Calculated properties

1. MgAl2Se2S2 (C2): DD-r2SCANH calculated band gap E$_g$ 4.28 eV
2. Cs$_2$CdGeTe$_4$(100) slab (I-42m, no. 121), 18.0 Å slab: HISS+SOC calculated band gap E$_g$ 1.75 eV
3. Pd$_8$CuIn$_2$ (C2/m, no. 12): N12 calculated band gap E$_g$ 0.00 eV
4. TiSe2 (Fd-3m), (001) surface, 10.0 Å film: HISS calculated band gap E$_g$ 0.89 eV [measured: bulk TiSe2 (P-3m1): band gap 0.07 eV]